Relaxed structures from a DFT study of Ru on Sc's site in Sc2O3 (Ia-3)

They can include metastable forms and reference structures, such as a clean host or a free molecule. Learned potentials proposed many of the starting structures, and made any amorphous part.

A periodic cell (O48RuSc31, charge -1), relaxed in r2SCAN:
80
Lattice="0 0 -9.8336 0 9.8336 0 9.8336 0 0" pbc="T T T"
Sc 2.436 7.75 -9.832
O 3.531 1.293 -8.894
O 6.308 3.623 -8.9
O 1.392 6.201 -8.903
O 8.399 8.524 -8.859
O 8.855 1.432 -8.527
O 0.941 3.532 -8.544
O 8.539 5.841 -8.45
O 5.856 6.309 -8.548
O 3.991 8.448 -8.543
O 6.2 0.932 -8.444
O 3.63 3.979 -8.438
O 1.309 8.855 -8.403
Sc 9.828 7.396 -7.753
Sc 4.922 2.456 -7.731
Sc 2.795 0.003 -7.39
Sc 7.749 0.004 -7.4
Sc 2.103 4.923 -7.38
Sc 7.025 4.911 -7.386
Sc 0 2.446 -7.039
Sc 4.919 7.382 -7.029
O 1.29 0.943 -6.304
O 8.544 3.978 -6.31
O 3.628 5.857 -6.312
O 6.208 8.896 -6.313
O 3.978 1.398 -6.203
O 5.856 3.523 -6.206
O 0.934 6.309 -6.211
O 8.9 8.441 -6.204
O 1.397 3.631 -5.857
O 6.31 6.204 -5.861
O 3.524 8.546 -5.86
O 8.447 1.292 -5.844
Sc -0.001 -0.001 -4.918
Sc 4.917 0 -4.92
Sc 2.454 2.104 -4.913
Sc 7.381 2.806 -4.915
Sc 4.917 4.917 -4.92
Sc 9.832 4.917 -4.918
Sc 2.449 7.027 -4.925
Sc 7.376 7.729 -4.926
O 6.308 1.287 -3.979
O 3.523 3.63 -3.979
O 8.433 6.202 -3.983
O 1.385 8.54 -3.994
O 0.931 1.393 -3.635
O 8.896 3.523 -3.627
O 3.974 6.309 -3.632
O 5.852 8.435 -3.634
O 3.624 0.936 -3.527
O 6.203 3.975 -3.526
O 1.287 5.857 -3.528
O 8.54 8.891 -3.534
Sc 4.913 2.449 -2.809
Sc 9.828 7.388 -2.8
Sc 2.804 4.92 -2.454
Sc 7.729 4.911 -2.459
Sc 2.081 9.83 -2.439
Sc 7.037 9.83 -2.447
Sc 0.003 2.437 -2.086
Sc 4.91 7.378 -2.107
O 8.524 0.977 -1.435
O 1.291 3.992 -1.388
O 6.2 5.853 -1.401
O 3.63 8.901 -1.396
O 5.841 1.385 -1.294
O 3.976 3.525 -1.291
O 8.891 6.301 -1.295
O 0.977 8.4 -1.312
O 1.432 1.309 -0.98
O 8.439 3.632 -0.936
O 3.523 6.209 -0.939
O 6.301 8.54 -0.944
Ru 0.001 0.001 0
Sc 4.915 -0.001 -0.003
Sc 7.396 2.083 -0.007
Sc 2.443 2.797 0
Sc 4.917 4.917 -0.002
Sc 9.831 4.916 -0.002
Sc 7.388 7.035 -0.006

A periodic cell (O48RuSc31, charge +1, atomic moments summing to 1.9 μB), relaxed in r2SCAN:
80
Lattice="0 0 -9.8336 0 9.8336 0 9.8336 0 0" pbc="T T T"
Sc 7.362 2.1 -9.828
Sc 2.462 2.812 -9.809
O 8.497 8.587 -8.962
O 3.534 1.293 -8.903
O 6.317 3.627 -8.898
O 1.392 6.225 -8.898
O 8.957 1.335 -8.589
O 5.854 6.321 -8.555
O 0.932 3.537 -8.542
O 3.946 8.442 -8.548
O 1.243 8.96 -8.502
O 6.224 0.936 -8.442
O 3.624 3.98 -8.439
O 8.543 5.887 -8.446
Sc 4.924 2.465 -7.727
Sc 0.007 7.364 -7.736
Sc 2.811 0.025 -7.375
Sc 2.109 4.927 -7.37
Sc 7.023 4.928 -7.376
Sc 7.732 9.825 -7.367
Sc 0.025 2.462 -7.023
Sc 4.905 7.374 -7.028
O 1.293 0.931 -6.301
O 8.551 3.978 -6.325
O 3.623 5.86 -6.306
O 6.206 8.894 -6.32
O 3.978 1.394 -6.211
O 5.857 3.529 -6.212
O 0.936 6.319 -6.209
O 8.895 8.439 -6.227
O 8.441 1.289 -5.889
O 1.395 3.626 -5.857
O 6.304 6.209 -5.86
O 3.511 8.551 -5.859
Sc 4.915 0 -4.919
Sc 9.832 0 -4.92
Sc 2.464 2.109 -4.912
Sc 7.372 2.809 -4.93
Sc 4.915 4.917 -4.919
Sc 9.833 4.916 -4.92
Sc 2.458 7.024 -4.908
Sc 7.367 7.724 -4.928
O 6.32 1.282 -3.979
O 3.526 3.624 -3.979
O 8.437 6.207 -3.981
O 1.389 8.544 -3.949
O 0.936 1.393 -3.611
O 8.895 3.514 -3.629
O 3.974 6.304 -3.627
O 5.854 8.439 -3.627
O 3.625 0.938 -3.518
O 6.208 3.973 -3.531
O 1.28 5.855 -3.514
O 8.539 8.9 -3.538
Sc 4.925 2.46 -2.811
Sc 9.806 7.371 -2.813
Sc 2.099 0.007 -2.472
Sc 2.809 4.905 -2.462
Sc 7.722 4.906 -2.468
Sc 7.021 9.807 -2.464
Sc 9.825 2.469 -2.103
Sc 4.907 7.368 -2.112
O 1.288 3.946 -1.393
O 6.206 5.853 -1.398
O 3.608 8.897 -1.395
O 8.587 0.875 -1.337
O 5.885 1.391 -1.292
O 3.976 3.511 -1.284
O 8.898 6.296 -1.297
O 0.874 8.499 -1.249
O 1.335 1.246 -0.876
O 8.439 3.608 -0.94
O 3.513 6.207 -0.94
O 6.297 8.54 -0.936
Ru -0.001 0.001 -0.003
Sc 4.916 0 -0.002
Sc -0.001 4.917 -0.003
Sc 4.915 4.916 -0.002
Sc 7.37 7.021 -0.03
Sc 2.468 7.733 -0.011

A periodic cell (O48RuSc31, charge +3, atomic moments summing to 1.9 μB), relaxed in r2SCAN with forces of up to 0.20 eV/Å left:
80
Lattice="0 0 -9.8336 0 9.8336 0 9.8336 0 0" pbc="T T T"
Sc 2.491 2.835 -9.782
O 8.537 8.622 -9.074
O 3.545 1.295 -8.901
O 6.322 3.63 -8.898
O 1.386 6.252 -8.89
O 9.053 1.317 -8.637
O 5.855 6.322 -8.561
O 6.257 0.939 -8.451
O 0.928 3.542 -8.539
O 3.927 8.445 -8.544
O 1.211 9.039 -8.54
O 3.629 3.982 -8.436
O 8.546 5.921 -8.448
Sc 4.937 2.476 -7.716
Sc 0.009 7.34 -7.707
Sc 2.123 4.934 -7.36
Sc 7.032 4.937 -7.37
Sc 2.825 0.044 -7.349
Sc 7.716 9.825 -7.341
Sc 0.051 2.487 -6.997
Sc 4.898 7.364 -7.032
O 1.296 0.932 -6.289
O 8.558 3.978 -6.323
O 3.619 5.866 -6.3
O 8.889 8.448 -6.255
O 6.21 8.897 -6.327
O 3.98 1.396 -6.211
O 5.864 3.534 -6.215
O 0.936 6.324 -6.209
O 8.444 1.286 -5.921
O 1.399 3.631 -5.855
O 6.3 6.211 -5.867
O 3.514 8.558 -5.857
Sc 0 -0.001 -4.917
Sc 4.917 0 -4.92
Sc 2.471 2.122 -4.902
Sc 7.364 2.799 -4.941
Sc 0 4.917 -4.919
Sc 4.917 4.916 -4.92
Sc 2.467 7.033 -4.9
Sc 7.36 7.711 -4.937
O 6.318 1.275 -3.983
O 3.534 3.622 -3.972
O 8.433 6.202 -3.984
O 1.39 8.545 -3.914
O 0.943 1.387 -3.582
O 8.896 3.509 -3.631
O 3.967 6.297 -3.624
O 5.85 8.435 -3.63
O 3.621 0.935 -3.512
O 6.212 3.967 -3.539
O 1.275 5.856 -3.514
O 8.534 8.901 -3.549
Sc 4.935 2.467 -2.806
Sc 9.78 7.346 -2.842
Sc 2.114 0.011 -2.497
Sc 2.799 4.894 -2.469
Sc 7.71 4.9 -2.48
Sc 7.004 9.788 -2.492
Sc 9.822 2.495 -2.131
Sc 4.896 7.356 -2.123
O 1.285 3.912 -1.389
O 6.203 5.85 -1.404
O 3.573 8.893 -1.39
O 8.616 0.796 -1.302
O 5.905 1.386 -1.293
O 3.976 3.51 -1.277
O 8.904 6.293 -1.299
O 0.773 8.521 -1.197
O 8.445 3.582 -0.948
O 3.508 6.203 -0.941
O 6.287 8.537 -0.938
O 1.292 1.211 -0.763
Sc 7.34 6.996 -0.056
Ru 9.828 0.005 0
Sc 7.324 2.127 -0.006
Sc 4.917 4.916 -0.003
Sc 9.831 4.916 -0.002
Sc 2.508 7.707 0
Sc 4.915 9.832 -0.004

A periodic cell (O48RuSc31, charge -3), relaxed in r2SCAN with forces of up to 0.29 eV/Å left:
80
Lattice="0 0 -9.8336 0 9.8336 0 9.8336 0 0" pbc="T T T"
Sc 4.915 0.015 -9.804
Sc 7.403 2.099 -9.822
Sc -0.001 4.901 -9.826
Sc 4.98 4.905 -9.828
O 3.521 1.31 -8.869
O 6.333 3.622 -8.854
O 1.394 6.185 -8.903
O 8.439 8.584 -8.907
O 0.952 3.516 -8.552
O 8.749 1.546 -8.453
O 5.893 6.332 -8.526
O 4.007 8.469 -8.511
O 1.317 8.893 -8.482
O 6.171 0.946 -8.414
O 3.645 3.982 -8.429
O 8.546 5.863 -8.443
Sc 0.003 7.436 -7.798
Sc 4.908 2.464 -7.7
Sc 2.783 0 -7.392
Sc 7.745 0.036 -7.415
Sc 2.102 4.92 -7.385
Sc 7.016 4.933 -7.365
Sc 9.81 2.452 -7.036
Sc 4.91 7.392 -7.016
O 1.267 0.945 -6.322
O 8.508 3.973 -6.32
O 3.613 5.858 -6.298
O 0.916 6.324 -6.263
O 6.193 8.912 -6.301
O 3.952 1.405 -6.187
O 5.827 3.54 -6.181
O 8.867 8.445 -6.244
O 1.379 3.632 -5.88
O 8.406 1.3 -5.825
O 6.291 6.208 -5.831
O 3.508 8.543 -5.849
Sc 9.798 4.928 -4.958
Sc 4.88 0.005 -4.895
Sc 9.795 0.011 -4.923
Sc 2.42 2.112 -4.874
Sc 7.353 2.807 -4.899
Sc 4.873 4.918 -4.873
Sc 2.397 7.014 -4.912
Sc 7.369 7.747 -4.92
O 1.293 8.546 -4.129
O 6.264 1.303 -3.97
O 3.486 3.649 -3.952
O 8.43 6.222 -3.97
O 1.28 5.711 -3.695
O 0.897 1.375 -3.647
O 8.876 3.514 -3.635
O 3.984 6.334 -3.602
O 5.833 8.449 -3.62
O 8.49 8.922 -3.565
O 3.581 0.924 -3.519
O 6.184 3.979 -3.502
Sc 4.845 2.462 -2.794
Sc 0.007 7.422 -2.719
Sc 7.747 4.906 -2.464
Sc 7.026 0.011 -2.436
Sc 2.716 5.149 -2.357
Sc 2.038 9.634 -2.394
Sc 0.026 2.389 -2.088
Sc 4.914 7.404 -2.058
O 1.814 7.398 -1.924
O 8.524 0.969 -1.437
O 1.282 4.006 -1.375
O 6.255 5.872 -1.398
O 3.7 8.992 -1.35
O 5.835 1.417 -1.28
O 3.967 3.576 -1.282
O 8.905 6.266 -1.288
O 1.484 1.299 -1.014
O 8.442 3.623 -0.936
O 6.313 8.556 -0.923
O 3.707 6.224 -0.791
Ru 0.13 9.653 -0.278
Sc 2.463 2.801 -0.024
Sc 7.431 7.063 -0.015
Sc 2.398 7.742 -0.049

A periodic cell (O48RuSc31, charge -3, atomic moments summing to 2 μB), relaxed in r2SCAN:
80
Lattice="0 0 -9.8336 0 9.8336 0 9.8336 0 0" pbc="T T T"
Sc 4.89 4.904 -9.831
Sc 9.822 4.938 -9.831
Sc 7.374 7.048 -9.808
Sc 2.428 7.742 -9.816
Sc 2.355 2.747 -9.738
Ru 0.422 0.484 -9.445
O 3.625 1.323 -8.93
O 6.288 3.631 -8.908
O 1.383 6.196 -8.911
O 8.314 8.487 -8.761
O 4.019 8.471 -8.55
O 0.892 3.64 -8.494
O 5.833 6.301 -8.535
O 6.185 0.918 -8.45
O 8.667 1.61 -8.445
O 3.615 3.982 -8.411
O 8.519 5.821 -8.448
O 1.366 8.697 -8.246
Sc 4.933 2.452 -7.745
Sc 9.78 7.391 -7.723
Sc 2.754 0.08 -7.466
Sc 7.732 0.019 -7.4
Sc 2.087 4.939 -7.38
Sc 7.026 4.895 -7.379
Sc 0.081 2.374 -7.075
Sc 4.914 7.408 -7.026
O 8.538 3.99 -6.289
O 3.634 5.864 -6.307
O 6.21 8.905 -6.304
O 1.323 0.899 -6.215
O 3.982 1.416 -6.218
O 5.862 3.523 -6.198
O 0.922 6.292 -6.201
O 8.888 8.428 -6.16
O 6.308 6.205 -5.852
O 8.469 1.282 -5.81
O 1.42 3.62 -5.845
O 3.537 8.54 -5.847
Sc 4.909 0.001 -4.942
Sc 2.451 2.088 -4.901
Sc 7.411 2.807 -4.914
Sc 0.001 4.893 -4.923
Sc 4.918 4.915 -4.913
Sc 2.452 7.022 -4.936
Sc 7.379 7.725 -4.909
Sc 9.831 9.824 -4.899
O 6.303 1.294 -3.997
O 3.523 3.631 -3.969
O 8.435 6.19 -3.984
O 1.379 8.515 -4.024
O 0.92 1.38 -3.653
O 3.635 0.921 -3.551
O 8.912 3.526 -3.616
O 3.979 6.307 -3.625
O 5.848 8.435 -3.643
O 6.207 3.977 -3.522
O 1.297 5.832 -3.529
O 8.543 8.867 -3.501
Sc 4.894 2.451 -2.806
Sc 0.022 7.374 -2.786
Sc 7.049 0.021 -2.458
Sc 7.729 4.922 -2.451
Sc 2.124 9.768 -2.464
Sc 2.807 4.911 -2.419
Sc 0.033 2.424 -2.089
Sc 4.928 7.375 -2.106
O 8.489 1.067 -1.515
O 1.282 4.021 -1.353
O 6.192 5.845 -1.395
O 1.073 8.318 -1.355
O 3.679 8.885 -1.408
O 5.82 1.382 -1.313
O 3.992 3.54 -1.293
O 8.867 6.335 -1.288
O 1.654 1.378 -1.188
O 6.335 8.543 -0.966
O 8.427 3.675 -0.942
O 3.528 6.212 -0.924
Sc 7.385 2.114 -0.055
Sc 4.935 0 -0.01

A periodic cell (O48RuSc31, charge -2, atomic moments summing to 1 μB), relaxed in r2SCAN:
80
Lattice="0 0 -9.8336 0 9.8336 0 9.8336 0 0" pbc="T T T"
Ru 9.815 0.025 -9.803
Sc 2.428 2.788 -9.832
O 3.52 1.294 -8.891
O 6.277 3.633 -8.905
O 1.39 6.192 -8.903
O 8.346 8.529 -8.827
O 0.943 3.539 -8.535
O 8.536 5.837 -8.453
O 5.855 6.307 -8.547
O 4.008 8.451 -8.538
O 6.157 0.924 -8.449
O 8.655 1.678 -8.39
O 3.622 3.981 -8.438
O 1.333 8.828 -8.393
Sc 9.817 7.423 -7.766
Sc 4.911 2.454 -7.733
Sc 2.787 0.002 -7.398
Sc 7.751 0.061 -7.415
Sc 2.096 4.927 -7.382
Sc 7.024 4.902 -7.39
Sc 9.824 2.468 -7.014
Sc 4.933 7.394 -7.03
O 1.289 0.947 -6.304
O 8.534 4.005 -6.28
O 3.632 5.859 -6.319
O 6.214 8.912 -6.309
O 3.974 1.403 -6.2
O 5.852 3.522 -6.206
O 0.926 6.314 -6.221
O 8.9 8.456 -6.208
O 6.311 6.207 -5.863
O 3.534 8.544 -5.862
O 8.457 1.3 -5.78
O 1.406 3.645 -5.841
Sc 4.915 0.002 -4.922
Sc 9.831 0.001 -4.918
Sc 2.447 2.097 -4.906
Sc 7.385 2.813 -4.9
Sc 4.916 4.918 -4.922
Sc 9.83 4.92 -4.917
Sc 2.445 7.024 -4.94
Sc 7.383 7.741 -4.935
O 6.295 1.292 -3.978
O 3.521 3.629 -3.978
O 8.424 6.196 -3.996
O 1.379 8.537 -4.048
O 0.931 1.385 -3.63
O 8.901 3.524 -3.616
O 1.294 5.838 -3.551
O 3.975 6.31 -3.635
O 5.852 8.434 -3.642
O 3.616 0.926 -3.532
O 6.196 3.978 -3.52
O 8.539 8.89 -3.532
Sc 4.897 2.442 -2.81
Sc 0.005 7.374 -2.818
Sc 2.8 4.927 -2.45
Sc 7.73 4.914 -2.458
Sc 7.036 0 -2.443
Sc 2.078 9.785 -2.433
Sc 0.008 2.415 -2.074
Sc 4.916 7.38 -2.11
O 8.49 1.009 -1.446
O 1.288 3.997 -1.383
O 6.2 5.853 -1.402
O 1.135 8.21 -1.426
O 3.663 8.905 -1.399
O 5.811 1.379 -1.304
O 3.968 3.527 -1.292
O 8.884 6.301 -1.301
O 1.468 1.299 -1.007
O 6.305 8.539 -0.951
O 8.435 3.648 -0.94
O 3.542 6.2 -0.94
Sc 7.376 2.111 -0.015
Sc 4.911 4.917 -0.002
Sc 9.828 4.918 0
Sc 7.391 7.043 -0.006
Sc 2.445 7.729 -0.002
Sc 4.912 9.832 -0.005

A periodic cell (O48RuSc31, atomic moments summing to 1 μB), relaxed in r2SCAN:
80
Lattice="0 0 -9.8336 0 9.8336 0 9.8336 0 0" pbc="T T T"
Sc 7.376 2.101 -9.822
Sc 2.447 2.804 -9.822
O 3.524 1.294 -8.899
O 6.307 3.631 -8.894
O 1.389 6.215 -8.898
O 8.457 8.576 -8.926
O 5.855 6.321 -8.552
O 8.87 1.412 -8.536
O 0.935 3.537 -8.545
O 3.962 8.448 -8.545
O 1.274 8.918 -8.479
O 6.196 0.938 -8.44
O 3.62 3.98 -8.443
O 8.54 5.877 -8.444
Sc 4.915 2.464 -7.725
Sc 0.002 7.385 -7.746
Sc 2.798 0.017 -7.382
Sc 7.737 0.013 -7.386
Sc 2.104 4.925 -7.374
Sc 7.02 4.924 -7.377
Sc 0 2.456 -7.034
Sc 4.91 7.381 -7.029
O 1.285 0.941 -6.304
O 8.542 3.982 -6.315
O 3.624 5.86 -6.311
O 6.203 8.899 -6.317
O 3.97 1.397 -6.207
O 5.852 3.527 -6.207
O 0.932 6.32 -6.212
O 8.893 8.446 -6.222
O 8.441 1.293 -5.856
O 1.391 3.633 -5.856
O 6.305 6.209 -5.861
O 3.515 8.553 -5.863
Sc 4.914 0.003 -4.919
Sc 9.829 0.004 -4.919
Sc 2.453 2.111 -4.91
Sc 7.372 2.811 -4.921
Sc 4.914 4.92 -4.92
Sc 9.829 4.919 -4.919
Sc 2.453 7.029 -4.919
Sc 7.371 7.729 -4.928
O 6.311 1.288 -3.976
O 3.523 3.63 -3.978
O 8.432 6.206 -3.983
O 1.386 8.546 -3.982
O 0.932 1.394 -3.615
O 8.892 3.519 -3.625
O 3.971 6.308 -3.631
O 5.854 8.442 -3.63
O 3.623 0.941 -3.523
O 6.201 3.977 -3.527
O 1.284 5.857 -3.525
O 8.539 8.899 -3.534
Sc 4.916 2.455 -2.807
Sc 9.823 7.382 -2.806
Sc 2.801 4.912 -2.461
Sc 7.721 4.915 -2.464
Sc 2.088 9.828 -2.454
Sc 7.026 9.823 -2.456
Sc 9.82 2.452 -2.092
Sc 4.91 7.374 -2.114
O 8.553 0.916 -1.359
O 1.283 3.96 -1.392
O 6.203 5.858 -1.396
O 3.628 8.899 -1.4
O 5.862 1.39 -1.291
O 3.97 3.519 -1.285
O 8.891 6.303 -1.294
O 0.956 8.426 -1.302
O 1.366 1.26 -0.91
O 8.435 3.623 -0.941
O 3.519 6.203 -0.945
O 6.301 8.543 -0.94
Sc 4.913 0.002 -0.003
Ru 9.827 0 -0.001
Sc 4.914 4.918 -0.001
Sc 9.827 4.919 -0.002
Sc 7.378 7.032 -0.017
Sc 2.451 7.736 -0.018

A periodic cell (O48RuSc31, charge +2, atomic moments summing to 2.9 μB), relaxed in r2SCAN with forces of up to 0.10 eV/Å left:
80
Lattice="0 0 -9.8336 0 9.8336 0 9.8336 0 0" pbc="T T T"
Sc 7.348 2.107 -9.83
Sc 2.48 2.828 -9.794
O 8.518 8.605 -9.019
O 3.54 1.296 -8.904
O 6.322 3.625 -8.9
O 1.388 6.243 -8.895
O 9.012 1.313 -8.607
O 5.852 6.321 -8.557
O 0.932 3.543 -8.539
O 3.932 8.443 -8.547
O 1.225 9.015 -8.523
O 6.241 0.939 -8.445
O 3.625 3.983 -8.438
O 8.542 5.901 -8.447
Sc 4.93 2.471 -7.723
Sc 0.004 7.349 -7.727
Sc 2.827 0.041 -7.357
Sc 2.113 4.933 -7.364
Sc 7.024 4.931 -7.371
Sc 7.725 9.827 -7.352
Sc 0.04 2.479 -7.009
Sc 4.902 7.37 -7.028
O 1.296 0.931 -6.296
O 8.554 3.98 -6.324
O 3.621 5.862 -6.304
O 6.208 8.897 -6.324
O 3.981 1.396 -6.211
O 5.859 3.531 -6.214
O 0.934 6.323 -6.211
O 8.893 8.442 -6.244
O 8.442 1.29 -5.904
O 1.396 3.627 -5.854
O 6.302 6.211 -5.862
O 3.511 8.554 -5.857
Sc 4.915 -0.001 -4.919
Sc 9.832 0 -4.92
Sc 2.47 2.113 -4.906
Sc 7.367 2.808 -4.933
Sc 4.915 4.917 -4.918
Sc 9.833 4.916 -4.92
Sc 2.463 7.025 -4.904
Sc 7.362 7.72 -4.934
O 6.32 1.279 -3.981
O 3.528 3.622 -3.977
O 8.435 6.206 -3.984
O 1.388 8.544 -3.935
O 0.939 1.39 -3.594
O 8.898 3.51 -3.627
O 3.973 6.302 -3.625
O 5.851 8.437 -3.628
O 3.623 0.936 -3.514
O 6.21 3.971 -3.533
O 1.278 5.853 -3.514
O 8.536 8.901 -3.543
Sc 4.928 2.464 -2.81
Sc 9.792 7.353 -2.829
Sc 2.107 0.006 -2.486
Sc 2.808 4.902 -2.467
Sc 7.718 4.9 -2.474
Sc 7.004 9.792 -2.482
Sc 9.828 2.484 -2.111
Sc 4.9 7.362 -2.116
O 1.289 3.931 -1.392
O 6.205 5.85 -1.4
O 3.591 8.894 -1.392
O 8.606 0.818 -1.316
O 5.899 1.39 -1.292
O 3.978 3.512 -1.281
O 8.898 6.29 -1.3
O 0.818 8.52 -1.231
O 8.443 3.59 -0.943
O 3.509 6.209 -0.938
O 6.291 8.536 -0.935
O 1.313 1.228 -0.82
Ru -0.001 0 -0.003
Sc 4.916 0 -0.002
Sc -0.001 4.916 -0.003
Sc 4.915 4.916 -0.003
Sc 7.351 7.006 -0.045
Sc 2.482 7.726 -0.009

A periodic cell (O48RuSc31, charge +5), relaxed in r2SCAN with forces of up to 0.12 eV/Å left:
80
Lattice="0 0 -9.8336 0 9.8336 0 9.8336 0 0" pbc="T T T"
Ru 0.007 0.008 -9.826
Sc 4.923 0.007 -9.828
Sc 7.306 2.157 -9.827
Sc 2.514 2.861 -9.769
Sc 0.005 4.923 -9.828
Sc 4.921 4.922 -9.828
Sc 2.538 7.688 -9.832
O 8.54 8.664 -9.116
O 3.542 1.302 -8.901
O 6.325 3.634 -8.892
O 1.391 6.275 -8.884
O 9.132 1.311 -8.653
O 5.857 6.324 -8.554
O 0.933 3.544 -8.53
O 3.913 8.451 -8.54
O 1.182 9.138 -8.522
O 6.274 0.947 -8.443
O 3.633 3.993 -8.42
O 8.549 5.932 -8.439
Sc 4.944 2.493 -7.698
Sc 0.007 7.306 -7.676
Sc 7.038 4.948 -7.353
Sc 7.688 0.002 -7.297
Sc 2.861 0.064 -7.32
Sc 2.136 4.946 -7.34
Sc 0.064 2.514 -6.974
Sc 4.899 7.366 -7.028
O 1.303 0.933 -6.292
O 8.565 3.989 -6.312
O 3.626 5.87 -6.292
O 8.897 8.453 -6.261
O 6.214 8.904 -6.314
O 3.992 1.412 -6.2
O 5.867 3.542 -6.208
O 0.94 6.326 -6.199
O 8.45 1.295 -5.921
O 6.303 6.22 -5.855
O 1.412 3.634 -5.842
O 3.521 8.564 -5.846
Sc 0.006 0.006 -4.911
Sc 4.923 0.006 -4.912
Sc 2.493 2.136 -4.89
Sc 7.365 2.806 -4.936
Sc 0.006 4.922 -4.911
Sc 4.922 4.923 -4.911
Sc 2.481 7.038 -4.885
Sc 7.352 7.71 -4.933
O 6.324 1.281 -3.976
O 3.54 3.626 -3.967
O 8.434 6.212 -3.979
O 1.394 8.55 -3.902
O 0.949 1.391 -3.56
O 8.906 3.519 -3.621
O 3.978 6.303 -3.615
O 5.854 8.435 -3.621
O 3.633 0.941 -3.509
O 6.219 3.976 -3.531
O 1.28 5.856 -3.509
O 8.543 8.911 -3.53
Sc 4.946 2.481 -2.795
Sc 9.782 7.331 -2.846
Sc 2.157 0.007 -2.527
Sc 2.807 4.898 -2.468
Sc 7.708 4.899 -2.482
Sc 6.987 9.783 -2.503
Sc 0.003 2.537 -2.145
Sc 4.9 7.352 -2.125
O 1.294 3.913 -1.382
O 6.212 5.854 -1.4
O 3.573 8.898 -1.379
O 8.664 0.72 -1.297
O 5.931 1.395 -1.285
O 3.988 3.521 -1.269
O 8.91 6.302 -1.291
O 0.719 8.538 -1.168
O 8.453 3.573 -0.937
O 3.519 6.213 -0.929
O 6.303 8.543 -0.923
O 1.311 1.183 -0.699
Sc 7.33 6.988 -0.052

A periodic cell (O48RuSc31, charge +4, atomic moments summing to 1 μB), relaxed in r2SCAN with forces of up to 0.12 eV/Å left:
80
Lattice="0 0 -9.8336 0 9.8336 0 9.8336 0 0" pbc="T T T"
Sc 7.323 2.134 -9.808
Sc 2.484 2.853 -9.784
O 8.514 8.65 -9.088
O 3.525 1.301 -8.91
O 6.32 3.628 -8.9
O 1.376 6.287 -8.894
O 9.055 1.296 -8.628
O 5.85 6.324 -8.563
O 3.895 8.449 -8.551
O 0.931 3.566 -8.538
O 1.168 9.131 -8.54
O 6.234 0.95 -8.444
O 3.626 3.987 -8.436
O 8.541 5.923 -8.443
Sc 4.93 2.489 -7.707
Sc 9.824 7.325 -7.701
Sc 2.118 4.944 -7.36
Sc 7.028 4.942 -7.366
Sc 7.69 0.013 -7.326
Sc 2.844 0.058 -7.335
Sc 0.041 2.506 -7.011
Sc 4.889 7.367 -7.038
O 1.29 0.935 -6.304
O 8.552 3.985 -6.321
O 3.615 5.871 -6.3
O 8.884 8.458 -6.264
O 6.199 8.899 -6.324
O 3.974 1.406 -6.209
O 5.859 3.539 -6.214
O 0.925 6.328 -6.213
O 8.445 1.294 -5.916
O 1.396 3.628 -5.857
O 6.294 6.215 -5.869
O 3.51 8.565 -5.857
Sc 4.914 0.004 -4.92
Sc 9.83 0.004 -4.918
Sc 2.477 2.133 -4.894
Sc 7.361 2.802 -4.941
Sc 4.913 4.921 -4.92
Sc 9.829 4.92 -4.92
Sc 2.464 7.038 -4.9
Sc 7.348 7.708 -4.946
O 6.317 1.276 -3.982
O 3.533 3.626 -3.97
O 8.429 6.211 -3.985
O 1.382 8.545 -3.922
O 0.941 1.386 -3.574
O 8.9 3.512 -3.628
O 3.965 6.301 -3.624
O 5.85 8.435 -3.63
O 3.627 0.942 -3.516
O 6.21 3.969 -3.54
O 1.273 5.856 -3.519
O 8.534 8.908 -3.534
Sc 4.938 2.472 -2.8
Sc 9.781 7.335 -2.831
Sc 2.795 4.897 -2.475
Sc 7.708 4.897 -2.479
Sc 2.135 9.831 -2.515
Sc 6.98 9.782 -2.503
Sc 9.832 2.516 -2.139
Sc 4.897 7.351 -2.131
O 1.283 3.916 -1.396
O 6.2 5.853 -1.404
O 3.589 8.889 -1.397
O 8.656 0.709 -1.298
O 5.931 1.391 -1.286
O 3.975 3.518 -1.276
O 8.895 6.274 -1.302
O 0.769 8.542 -1.212
O 8.448 3.553 -0.946
O 3.505 6.21 -0.939
O 6.299 8.539 -0.929
O 1.31 1.189 -0.749
Sc 7.341 6.986 -0.056
Sc 4.913 0.003 -0.004
Ru 9.829 0 -0.004
Sc 4.915 4.921 -0.002
Sc 9.828 4.92 -0.002
Sc 2.506 7.706 -0.029
